{"formula": "monoclinic InAl2As2Bi", "sg": "Pm", "xc": "r²SCAN0", "remark": "doubtful", "theoretical lowest direct band-gap energy E_dir [eV]": 0.909}
{"formula": "Ag2CdSnS3Se", "sg": "Cm", "xc": "GGA-PBEsol", "lowest zone-centre optic mode frequency (negative when imaginary) [cm⁻¹]": 32.34}
{"formula": "trigonal CaIn2Si2", "sg": "P-3m1", "xc": "GGA-PBEsol", "formation enthalpy [eV atom⁻¹]": -0.16}
{"formula": "monoclinic CoNiTe4", "sg": "P21/c", "xc": "DFT-LDA", "theoretical band gap [eV]": 0.00}
{"formula": "rhombohedral cesium hexachloroniobate(V)", "sg": "R-3", "case": "4 GPa", "xc": "PET-MAD-S 1.6 (machine-learned potential)", "mean atomic volume [Å3/atom]": 24.7}
{"formula": "orthorhombic Ge5Si2C", "sg": "Cmm2", "case": "4 GPa", "xc": "HSE", "mean atomic volume [Å3/atom]": 18.1}
{"formula": "monoclinic Zn4Hg2Se4TeS", "sg": "Cm", "xc": "PET-MAD-S 1.6 (machine-learned potential)", "lowest zone-centre optic mode frequency (negative when imaginary) [cm⁻¹]": 21.83}
{"formula": "stannite copper cadmium tin selenide", "sg": "I-42m", "xc": "SOGGA", "mean atomic volume [Å3/atom]": 23.8, "experimental value": "volume = 24.26 Å³/atom (diffraction)"}
{"formula": "In4SSe5", "sg": "C2/m", "xc": "r²SCAN", "mass per unit volume [g/cm3]": 5.730, "mean NN distance [angstrom]": 2.683, "unit cell dimension a [angstrom]": 17.00, "b [angstrom]": 3.931, "unit cell dimension c [angstrom]": 8.006, "conventional unit cell angle β [°]": 106.2}
{"formula": "kawazulite (Bi2Te2Se)", "case": "-1.5% [1-100] uniaxial strain", "xc": "evGW@r²SCAN", "theoretical lowest direct band-gap energy E_dir [eV]": 0.736, "experimental value": "unstrained Bi2Te2Se (kawazulite, rhombohedral tetradymite-type, R-3m): band gap = 0.3 eV (single crystal, 295 K, infrared reflectance with Kramers-Kronig analysis)"}
{"formula": "KInS2", "sg": "I-4m2", "xc": "PET-OMAD-S (machine-learned potential)", "mean atomic volume [Å3/atom]": 25.5, "experimental value": "KInS2 (C2/c): volume = 27.91 Å³/atom (diffraction)"}
{"formula": "B3Al2As4Sb", "sg": "R3m", "xc": "PET-OMat-S (machine-learned potential)", "shear modulus (VRH average) [GPa]": 55.53, "Young's modulus (Voigt–Reuss–Hill average) [GPa]": 137.3, "stiffness matrix element C11 [GPa]": 158.8, "stiffness matrix element C12 [GPa]": 42.50, "stiffness matrix element C13 [GPa]": 44.57, "stiffness matrix element C33 [GPa]": 205.1}
{"formula": "rhombohedral Sc3S2", "sg": "R-3m", "xc": "SevenNet-l3i5 (machine-learned potential)", "K_0 [GPa]": 95}
{"formula": "trigonal FrCu3S2", "sg": "P-3m1", "xc": "r²SCAN+SOC", "formation enthalpy [eV atom⁻¹]": -0.61}
{"formula": "alpha-Sn", "sg": "Fd-3m", "case": "+2% biaxial strain in the (111) plane", "xc": "r²SCAN", "mean atomic volume [Å3/atom]": 36.4, "experimental value": "unstrained Sn (Fd-3m): volume = 34.19 Å³/atom (diffraction)"}
{"formula": "InAlTe2", "sg": "I4/mcm", "xc": "r²SCAN", "remark": "without LO-TO splitting", "maximum zone-center phonon frequency (no LO-TO splitting) [cm⁻¹]": 342}